| Compound | Space group | Case | Functional | Remark | Volume [Å³/atom] | expt. |
|---|---|---|---|---|---|---|
| Ge₂InGaBi₂Se₂ | P3m1 | superlattice period 2 + 2 | rev-vdW-DF2 | - | 29 | - |
| Ba2Ag4Zn2SiGe | Pmn21 | 2 + 2 superlattice | PET-OMat-S (machine-learned potential) | doubtful: it relaxed to a cell whose proportions differ from the given one's by over 8% | 24 | - |
| NbMoSe₄ | R3m | superlattice period 4 + 4 | rev-vdW-DF2 | - | 21 | - |
| ZrTa₂MoS₈ | Cm | - | r2SCAN+D3(BJ) | - | 20 | - |
| TiNbCo₄ | Pmma | superlattice period 2 + 2 | DFT (PBEsol) | - | 12 | - |
| Li₂Se₂AsPS₂ | Pm | superlattice period 1 + 1 | r2SCAN meta-GGA | - | 20 | - |
| L12 FePt3 | Pm-3m | - | rVV10 | not the ground state | 15 | volume 14.42 Å³/atom (diffraction) |
| C11b TaNi₂ | - | - | DFT (PBEsol) | - | 13 | volume 13.11 Å³/atom (diffraction) |
| In₄SbAs₂P | Pm | superlattice period 2 + 2 | DFT (PBEsol) | - | 29 | - |
| CrWMn₂O₈ | C2/m | superlattice period 2 + 2 | DFT (PBEsol) | - | 13 | - |
| Ba₂BiSbO₆ | Cm | superlattice period 2 + 2 | HSE06 hybrid DFT | - | 16 | Ba2BiSbO6 (R-3): volume 15.66 Å³/atom (diffraction) |
| AgPtCu₂ | P2/m | superlattice period 1 + 1 | r2SCAN meta-GGA | - | 14 | - |